DFT results

Task: estimate the SOGGA result for Ba3MgO (Pm-3m) (remark: without LO-TO splitting).
Answer: top zone-centre optical mode 144 cm-1

Task: estimate the r2SCAN result for VNi2Ag (P4/mmm) (remark: without LO-TO splitting).
Answer: top zone-centre optical mode 290 cm-1

Q: What does PBEsol give for Mo2RhCu (Pmmm) (remark: without LO-TO splitting)?
A: The top zone-centre optical mode is 241 cm-1.

Task: estimate the r2SCAN result for zinc aluminum selenide (ZnAl₂Se₄) (I4̄2m, No. 121) (under biaxial strain of +1% in the (110) plane) (remark: without LO-TO splitting).
Answer: top zone-centre optical mode 405 cm-1

Q: What does r2SCAN give for SrZnCu2As2 (P-3m1) (remark: without LO-TO splitting)?
A: The top zone-centre optical mode is 185 cm-1.

Task: estimate the SevenNet-l3i5 (machine-learned potential) result for ZnPd₅ (Cmmm, No. 65) (remark: without LO-TO splitting).
Answer: top zone-centre optical mode 186 cm-1

Task: estimate the PET-MAD-S 1.6 (machine-learned potential) result for molybdenum(VI) oxide (MoO₃) (Cc, No. 9) (remark: without LO-TO splitting).
Answer: top zone-centre optical mode 979 cm-1
Experimentally, MoO3 (orthorhombic alpha, Pnma) has a highest zone-centre phonon of 994 cm⁻¹ (powder, micro-Raman).

Q: What does PBEsol give for TiBaP₂O₈ (P3̄m1, No. 164) (remark: without LO-TO splitting)?
A: The top zone-centre optical mode is 1175 cm-1.

Q: What does r2SCAN give for ZnIn₂GeN₄ (Pm, No. 6) (same cell size and shape as In₂ZnSnN₄) (remark: without LO-TO splitting)?
A: The top zone-centre optical mode is 646 cm-1.

Q: What does HSE06 give for PtTa (Pmma, No. 51) ([001] axis strained uniaxially by -1%) (remark: without LO-TO splitting)?
A: The top zone-centre optical mode is 178 cm-1.

Q: What does PBEsol give for Hg₂CaSb₂ (P3̄m1, No. 164) (remark: without LO-TO splitting)?
A: The top zone-centre optical mode is 143 cm-1.

Q: What does PBEsol give for ordered In₀.₂Al₀.₈Sb₀.₆As₀.₄ (R3m, No. 160) (remark: without LO-TO splitting)?
A: The top zone-centre optical mode is 358 cm-1.

Task: estimate the PET-MAD-S 1.6+D3(BJ) (machine-learned potential) result for ScBiSb2Se2Te4 (Pm) (+1.5% biaxial strain in the (010) plane) (remark: without LO-TO splitting).
Answer: top zone-centre optical mode 227 cm-1

Task: estimate the r2SCAN result for Cs2KPdCl5F (Cm) (remark: without LO-TO splitting).
Answer: top zone-centre optical mode 467 cm-1

Q: What does r2SCAN give for spinel zinc gallate (Fd3̄m, No. 227) ([110] axis strained uniaxially by +3%) (remark: without LO-TO splitting)?
A: The top zone-centre optical mode is 698 cm-1.
Experimentally, unstrained ZnGa2O4 (Fd-3m) has a highest zone-centre phonon of 706 cm⁻¹ (powder, Raman).

Task: estimate the r2SCAN result for BaFBr (Pnma) (remark: without LO-TO splitting).
Answer: top zone-centre optical mode 271 cm-1